DFT results

DFT-r2SCAN gives full-Heusler Co$_{2}$FeSi a net magnetic moment of 1.5 μB per atom. In experiments on Co2FeSi (Fm-3m), the saturation moment per atom is 1.482 μB (powder, 4.2 K, SQUID magnetometry).
rVV10 gives NaCl-type CaSe a formation energy of -2.1 eV per atom. In the lab, it shows a formation enthalpy of -88 kcal/mol, or -1.91 eV/atom (298 K).
r2SCAN+rVV10 gives RhSn2 (I4/mcm) a cohesive energy of 4.65 eV per atom.
B3LYP predicts that halite (NaCl) has a volume of 23 Å³ per atom. In experiments on it, the volume is 22.19 Å³/atom (diffraction).
DFT-r2SCAN gives AuTeI (P2$_{1}$/c) a volume of 35 Å³ per atom. Experimentally, it has a volume of 32.36 Å³/atom (diffraction).
revTPSS gives BaHgS$_{2}$ (Pmc2$_{1}$) a formation energy of -1.2 eV per atom.
DFT-PBE predicts that Ba$_{2}$YCu$_{3}$O$_{7}$ (Pmmm) has a formation energy of -1.8 eV per atom. Experimentally, it has a formation enthalpy of -2660 kJ/mol, or -2.12 eV/atom (solution calorimetry).
revTPSS predicts that monticellite (CaMgSiO$_{4}$) (Pnma) has a lattice constant a of 11.156 Å, a lattice constant b of 6.381 Å and a lattice constant c of 4.833 Å. Experimentally, it has a = 11.105, b = 6.381, c = 4.821 Å (diffraction, on the paper's own axes).
CAM-B3LYP predicts that K$_{2}$AgIn$_{3}$Se$_{6}$ (C2/c) (structure relaxed with r2SCAN+rVV10) has a calculated band gap of 4.6 eV.
B3LYP predicts that Zn2MoO4(SeO3) (P21) (remark: it relaxed far from the starting structure) has a calculated least direct gap of 5.66 eV.
BEEF-vdW gives LaPdBi (F$\bar{4}$3m) a lattice constant a of 7.015 Å. In the lab, it shows a = 6.82 Å.
DFT-PBEsol predicts that CsLu$_{7}$Se$_{11}$ (Cmce) has a formation energy of -1.8 eV per atom.
revPBE+D3 gives Ni (Fm$\bar{3}$m) a spin moment of Ni of 0.68 μB. Measurements on Ni (Fm-3m) find an ordered moment of 0.6 μB (fcc, for Ni, 0 K, neutron diffraction).
DFT-PBEsol gives NaCl-type YS a formation energy of -2.1 eV per atom.
BLYP gives Ba$_{5}$In$_{4}$Te$_{4}$S$_{7}$ (Imm2) a formation energy of -1.4 eV per atom.
optB86b-vdW predicts that tetragonal AgGaS$_{2}$ (remark: without LO-TO splitting) has a highest zone-center phonon frequency of 346 cm⁻¹. When it is measured, the highest zone-centre phonon is 368.3 cm⁻¹ (E(TO) mode).
vdW-DF-cx predicts that VOCl (Pmmn) has a volume of 16 Å³ per atom. In experiments on VOCl (Pmmn), the volume is 16.44 Å³/atom (diffraction).
DFT-PBE gives CuAl2-type Fe$_{2}$B a net magnetic moment of 1.2 μB per atom. Experimentally, Fe2B (I4/mcm) has a saturation moment per atom of 1.27 μB (CuAl2 type).
DFT-PBE predicts that Li$_{2}$MoO$_{4}$ (R$\bar{3}$) has an electronic permittivity of 2.82.
r2SCAN+rVV10 predicts that HfB2O5 (P21/c) has a volume of 8 Å³ per atom.
RPBE predicts that FeSiO$_{3}$ orthopyroxene (remark: in its own antiferromagnetic order) has a net magnetic moment of 0.0 μB per atom.
vdW-DF2 gives CrB-type ScSi (Cmcm) a lattice constant a of 4.061 Å, a lattice constant b of 10.011 Å and a lattice constant c of 3.721 Å. In the lab, it shows a = 3.988, b = 9.882, c = 3.659 Å (powder, experimental cell quoted from ICSD 42946, on the paper's own axes).
r2SCAN0 gives YCo$_{3}$B$_{2}$ (P6/mmm) a formation energy of -0.3 eV per atom.
optB88-vdW gives NdB4 (P4/mbm) a volume of 11 Å³ per atom. As measured, it has a volume of 10.56 Å³/atom (diffraction).
DFT-r2SCAN gives PtCu$_{3}$ (Pm$\bar{3}$m) a formation energy of -0.2 eV per atom. In the lab, it shows a formation enthalpy of -43.2 kJ/mol, or -0.112 eV per atom.
rVV10 gives chalcopyrite ZnSnAs$_{2}$ (I$\bar{4}$2d) a longitudinal speed of sound of 4.17 km/s, a transverse speed of sound of 2.35 km/s and a Debye temperature of 258 K. When it is measured, the transverse speed of sound is 2.49 km/s and the Debye temperature is 271 K (from data near 4 K, thermal conductivity).
r2SCAN+D4 gives Sr$_{4}$V$_{2}$O$_{4}$(Se$_{2}$O$_{5}$)(SeO$_{3}$)$_{4}$ (Fdd2) a lattice constant a of 12.126 Å, a lattice constant b of 25.050 Å and a lattice constant c of 12.761 Å. Experiment gives it a = 12.158, b = 25.161, c = 12.859 Å (296 K, diffraction, on the paper's own axes).
DFT-r2SCAN predicts that CaI$_{2}$ (P$\bar{3}$m1) has a lattice constant a of 4.518 Å and a lattice constant c of 7.250 Å. Measurements on it find a = 4.48, c = 6.96 Å (diffraction).
DFT-PBE predicts that Nd$_{3}$Te$_{4}$ (I$\bar{4}$3d) has a lattice constant a of 9.544 Å. In experiments on Nd3Te4 (I-43d), a = 9.43 Å (Th3P4 type).
revTPSS gives yttrium gallium garnet (Y$_{3}$Ga$_{5}$O$_{12}$) a lattice constant a of 12.345 Å. Experimentally, it has a = 12.273 Å.
mTASK predicts that InPS$_{4}$ (I$\bar{4}$) (structure relaxed at the r²SCAN level) has a calculated band gap of 3.9 eV. Experiment gives InPS4 (I-4) a band gap of 3.44 eV.
revPBE gives Cu6Sn5 (C2/c) a lattice constant a of 11.210 Å, a lattice constant b of 7.450 Å, a lattice constant c of 10.032 Å and a cell angle β of 98.72 degrees. As measured, Cu6Sn5 (C2/c) has a = 11.022, b = 7.282, c = 9.827 Å (on the paper's own axes).